SnSi2Ge3 in Imm2, -1% uniaxial strain along [010] by HSE06 -> computed band gap 0.88 eV
Tl₃AsS₃ in R3m by B3LYP -> computed band gap 1.88 eV
Ti₂CoNi₃Si₆ in Amm2, ε_[001] = +3%, uniaxial by RPBE -> computed band gap 0.00 eV
GaAl₃P₃As in Pmm2 by revPBE -> computed band gap 1.59 eV
1T-SnSSe by r2SCAN+D3(BJ) -> computed band gap 1.24 eV; vs measured: SnSSe (alloy, P-3m1): band gap 1.59 eV (nanostructure, diffuse reflectance)
HfSi₅N₈ in R3̄m by r²SCAN -> computed band gap 2.45 eV
KIF₂ in R3̄m by PBEsol -> computed band gap 2.56 eV
Sr₃SnTi₂O₉ in P4/mmm by LDA -> computed band gap 1.71 eV
LaLuSc₂O₆ in Pm by PBE -> computed band gap 3.32 eV
Ag₄Bi in Ccce by r²SCAN -> computed band gap 0.00 eV
GeSi₃O₈ in C2/m by revTPSS -> computed band gap 3.81 eV
GaAl2N3 in P-3m1, +2.4% biaxial strain in the (0001) plane, other dimensions held by HSE06@PBE -> computed band gap 2.86 eV; vs measured: GaAl2N3 (alloy, P63mc): band gap 4.87 eV (film, optical transmittance and reflectance)
BeGeCTe in R3m by LDA -> computed band gap 0.00 eV
HfTi3O8 in P-4m2 by GW (G₀W₀@PBE) -> computed band gap 3.76 eV
Hf₂Pt₂Se₃S₅, free-standing 2D crystal by PBEsol -> computed band gap 0.87 eV
ScAlIn2O6 in R3, -4.5% uniaxial strain along [0001] by PBEsol0 -> computed band gap 4.83 eV